DFT results

Compound & Space group & Case & experiment & Theory & Remark & Result \\
\hline
Sc2InAl3N6 & P-3m1 & +0.8% biaxial strain in the (0001) plane & - & PET-OMAD-S (machine-learned potential) & - & mean atomic volume 10.1 Å3/atom \\
Ba$_2$AgP & R$\bar{3}$m, rhombohedral & - & - & TASK & - & CBM effective mass 0.41 m_e \\
MgSnPAs & I2$_1$2$_1$2$_1$, orthorhombic & - & - & TASK & - & CBM effective mass 0.21 m_e \\
bcc K & - & -2% (001) biaxial strain & unstrained K (Im-3m): volume 75.62 Å³/atom (diffraction) & AM05 & - & mean atomic volume 73.3 Å3/atom \\
ordered Mg$_{0.5}$Cd$_{0.5}$Se & P$\bar{4}$m2, tetragonal & - & - & PBEsol & - & mean atomic volume 27.2 Å3/atom \\
Y2IrAgC & P4/mmm & - & - & PET-OMat-S (machine-learned potential) & - & Hill shear modulus 55.74 GPa; Hill Young's modulus E$_H$ 143.6 GPa; elastic stiffness coefficient c$_{11}$ 191.9 GPa; elastic stiffness coefficient c$_{12}$ 35.02 GPa; elastic stiffness coefficient c$_{13}$ 57.23 GPa; elastic stiffness coefficient c$_{33}$ 398.3 GPa \\
V$_2$SiO$_5$ & I4$_1$/amd, tetragonal & - & - & PBEsol & - & elastic stiffness coefficient c$_{13}$ 135.5 GPa; elastic stiffness coefficient c$_{33}$ 235.9 GPa; elastic stiffness coefficient c$_{44}$ 92.25 GPa; largest single-site spin moment (m$_{max}$) 1.412 Bohr magnetons; VRH Poisson's ratio 0.309; v$_L$ (polycrystal) 8.889 km s⁻¹ \\
RbBiSTe & R3m, rhombohedral & - & - & LDA & - & calculated bandgap energy 1.37 eV \\
Au$_3$AgZn$_4$ & R$\bar{3}$m, rhombohedral & at 20 GPa & - & PBEsol+D3(BJ) & - & D(E) averaged from about 0.2 eV below to about 0.2 eV above E$_F$ 0.224 states/eV per atom \\
Zr$_2$Al & P$\bar{6}$2m, hexagonal & - & - & LDA & - & D(E) averaged from about 0.2 eV below to about 0.2 eV above E$_F$ 0.898 states/eV per atom \\
V$_2$MoTe$_6$ & C2/m, monoclinic & -1.5% [010] uniaxial strain & - & HISS & doubtful & D(E) averaged from about 0.2 eV below to about 0.2 eV above E$_F$ 0.198 states/eV per atom \\
Cs$_2$K$_2$ZnP$_2$ & R$\bar{3}$m, rhombohedral & -0.75% (11$\bar{2}$0) biaxial strain & - & TASK & - & calculated minimum direct energy gap 3.309 eV \\
VFeBi & P63/mmc & - & - & PBEsol & - & lowest optical phonon frequency at Γ (imaginary shown as negative) 39.83 cm-1 \\
SrAg$_2$SiS$_3$Se & P1, triclinic & - & - & rev-vdW-DF2 & - & CBM effective mass 0.23 m_e \\
CdAlSiN$_3$ & P2$_1$, monoclinic & +3% (100) biaxial strain & - & HSEsol & - & calculated minimum direct energy gap 3.877 eV; elastic strain energy 24.52 meV/atom; mean in-plane stress σ$_∥$ (positive = tensile) 11.57 GPa \\
Ag4TiTe4 & I-42m & - & - & PBE0+SOC & - & calculated minimum direct energy gap 2.369 eV \\
Y$_2$PtAg & Fm$\bar{3}$m, cubic & - & - & HSE06 & doubtful: it includes the strain energy of another functional's geometry & ΔE$_f$ -0.87 eV per atom \\
MgCd$_3$Hg$_2$Se$_2$Te$_4$ & P1, triclinic & - & - & r2SCAN+D3(BJ) & - & ΔE$_f$ -0.55 eV per atom \\
Na2H2S & C2/c & - & - & PBEsol & - & ΔE$_f$ -0.62 eV per atom \\
Cs4Ag2CuAuTe4 & Imm2 & - & - & PBEsol & - & crystal density 6.012 g/cm³; mean nearest-neighbour (NN) spacing 3.058 angstrom; cell parameter a 4.669 angstrom; lattice parameter b 22.26 angstrom; c 8.071 angstrom; mean bond length at the Au site for 3-fold coordination 2.766 angstrom \\
Al$_5$NP$_3$As & R3m, rhombohedral & - & - & PBEsol & - & lowest optical phonon frequency at Γ (imaginary shown as negative) 59.89 cm-1 \\
Mg$_3$La & Fm$\bar{3}$m, cubic & - & volume 26.29 Å³/atom (diffraction) & MACE-MPA-0 (machine-learned potential) & - & mean atomic volume 26.0 Å3/atom \\
ScTiN$_2$ & R$\bar{3}$m, rhombohedral & - & - & HSE06 & - & D(E) averaged from about 0.2 eV below to about 0.2 eV above E$_F$ 0.248 states/eV per atom; mean carrier speed at the Fermi energy 7.190 10⁵ m/s \\
ordered Ga$_{0.25}$Al$_{0.75}$N & Amm2, orthorhombic & -0.5% (001) biaxial strain & - & r2SCAN & - & mean atomic volume 10.6 Å3/atom \\
MoVN & P3m1, trigonal & - & - & RPA@r2SCAN & - & ΔE$_f$ -0.51 eV per atom \\
V$_2$MoCr & Fm$\bar{3}$m, cubic & - & - & PBEsol & without LO-TO splitting & top zone-centre optical mode 308 cm-1 \\
V$_2$O$_5$ & C2/m, monoclinic & - & V2O5 (orthorhombic, Pmmn): density 3.35 g/cm³ (theoretical density) & PBEsol & - & crystal density 3.064 g/cm³; mean nearest-neighbour (NN) spacing 1.698 angstrom; cell parameter a 7.580 angstrom; lattice parameter b 6.241 angstrom; c 5.090 angstrom; angle between the a and c axes of the conventional cell 125.0 degrees \\
HfTa$_2$C$_2$ & Immm, orthorhombic & - & - & PET-OMAD-S (machine-learned potential) & - & lowest optical phonon frequency at Γ (imaginary shown as negative) 140.9 cm-1 \\
Sc$_2$CuSi$_2$ & P4/mbm, tetragonal & - & - & PBEsol & - & ΔE$_f$ -0.74 eV per atom \\
Ga2Se2Te & I41md & +1% uniaxial strain along [001], other dimensions held & - & r2SCAN & without LO-TO splitting & top zone-centre optical mode 284 cm-1 \\
InAlO$_3$ & R$\bar{3}$, rhombohedral & - & - & PBEsol & - & mean atomic volume 10.5 Å3/atom \\
ZnCd4SSe4 & Imm2 & - & - & HSE06 & doubtful: it includes the strain energy of another functional's geometry & ΔE$_f$ -0.76 eV per atom \\